crystal  space group  system  method  remark  calculated minimum direct band gap [eV]  measured
GeZrO4 (010) surface  Cmmm  10.0 Å thick film  HSE06@PBE  -  2.680  -
GeSe2  Fdd2  -  PBE0@PBE  -  3.034  GeSe2 (P21/c): band gap 2.74 eV (at an unstated temperature)
3R-MoSe2  R3m  two-dimensional (2D) nanosheet, number of layers: 1  GLLB-SC  -  2.137  bulk MoSe2 (P63/mmc): smallest direct gap 1.55 eV (single crystal, 300 K, A exciton transition energy, exciton binding not added, piezoreflectance)
t-ZrO2  -  -  HSE06  -  5.796  ZrO2 (tetragonal, P42/nmc): smallest direct gap 5.87 eV (film, nanostructure, 5 nm layers in Al2O3 nanolaminate, Al2O3 absorption subtracted, optical transmission and reflection)
ordered Ga0.8Al0.2As (100) surface  Imm2  8.1 Å thick film  HSE06@PBE  -  1.636  Ga0.8Al0.2As (alloy, F-43m): band gap 1.7 eV (film, host layers of quantum well solar cell)
ordered Si0.5Ge0.5 (100) surface  Ama2  H-terminated 9.8 Å slab  HSE06@PBE  -  1.595  -
AlNbO4 (010) surface  Pbcn  5.6 Å thick film  HSE06  -  5.574  -
SrH2 (110) surface  Fm-3m  8.3 Å thick film  MS2  -  2.132  -
ordered Sc0.75Al0.25N  C2/m  -  r²SCAN  -  1.732  -
PdSeO3  P21/m  two-dimensional (2D) nanosheet, number of layers: 1  HSE06@PBE  -  2.834  -
NaSbTe2 (11-20) surface  R-3m  4.4 Å thick film  PBE0@PBE  -  2.755  bulk NaSbTe2 (alloy, Fm-3m): band gap 0.47 eV
2H-WTe2  -  two-dimensional (2D) nanosheet, 4 monolayers  LDA  -  0.999  -
ordered Mg0.5Zn0.5Se (11-20) surface  P3m1  8.3 Å thick film  r2SCAN+D4  -  2.983  -
HfSnS4 (110) surface  Imma  10.3 Å thick film  PBEsol  -  1.138  -
InAl2Sb3  P3m1  -  PBE  -  0.958  -
Na3HF2 (001) surface  C2/m  12.7 Å thick film  HSE06@PBE  -  4.737  -
MoSTe  Cm  two-dimensional (2D) nanosheet, number of layers: 1  PBE0@PBE  -  2.591  -
YInTe2Cl2  Pc  two-dimensional (2D) nanosheet, 2 monolayers  PBE+D3(BJ)  -  1.455  -
Sn2PtSSe5  Cm  sheet, 1 layer  HSE06  -  2.397  -
GaAl2P3 (11-20) surface  P3m1  5.8 Å thick film  WC  -  0.520  -
Si2CGe (110) surface  I-42d  3.5 Å thick film  HSE03  -  1.502  -
Mg3P2 (11-20) surface  P-3m1  10.3 Å thick film  PBEsol+D3  -  0.841  bulk Mg3P2 (Ia-3): band gap 1.6 eV (approximate value)
CdTe (110) surface  -  13.9 Å thick film  HSE06  -  2.066  bulk CdTe (cubic, F-43m): band gap 1.45 eV
CsNa2BO3  -  slab cut parallel to the (100) plane, thickness ≈ 9 Å  PBE0@PBE  -  4.164  -
LaSi2TaO8  I-4m2  -  HSE06@PBE  -  5.125  -
Li2TaNbO6 (11-20) surface  R-3  10.4 Å thick film  HSE06@PBE  doubtful: the cells may differ in a second way, such as a distortion that only some of them made, so their differences needn't come from the stated change  5.140  -
Sr2NF  R-3m  (11-20) surface, 7.6 Å film  AM05  -  0.822  -
alpha-GaGeTe  -  two-dimensional (2D) nanosheet, 2 monolayers  HSE06  -  1.210  -
PdP2 (100) surface  C2/c  5.9 Å thick film  HSE06@PBE  doubtful: the step to a band edge, which was taken from another method's bands, may not hold here  0.570  -
Zn2PI (11-20) surface  P3m1  6.1 Å thick film  revPBE+D3  -  2.220  -
HgZnSSe (11-20) surface  R3m  8.3 Å thick film  LDA  -  1.497  -
Zn5S4Se  Imm2  (100) surface, 3.8 Å film  LDA  -  2.788  -